Calculated properties

Q: What does HSE06+D3(BJ) give for GeP (germanium phosphide) in No. 36 (fixed SiP cell)?
A: The calculated lowest direct band-gap energy E$_{dir}$ is 1.948 eV.
In the lab, unstrained GeP (C2/m) shows a band gap of 0.9 eV.

Task: estimate the PBEsol result for MnRuIrGa in R3m.
Answer: cell volume per atom 13 Å3/atom